Calculated properties

With DFT (r2SCAN), we obtain for ScZrAu$_2$ (space group Pm) a mean atomic volume of 20.2 A^3/atom.
With DFT (r2SCAN), we obtain for FeSi$_{31}$ (space group I$\bar{4}$3m) a mean atomic volume of 20.0 A^3/atom.
Calculations on KTlO2 (space group R-3m) with DFT (r2SCAN) yield a mean atomic volume of 15.7 A^3/atom.
In experiments on Ba3PbO (Pm-3m), the volume is 32.54 Å³/atom (diffraction). Calculations on inverse perovskite Ba$_3$PbO with r2SCAN+rVV10 yield a mean atomic volume of 32.4 A^3/atom.
Calculations on Si$_{31}$P (space group I$\bar{4}$3m) with DFT (r2SCAN) yield a mean atomic volume of 20.0 A^3/atom.
Calculations on Li$_2$RhIn (space group F$\bar{4}$3m) with r2SCAN+rVV10 yield a mean atomic volume of 15.2 A^3/atom.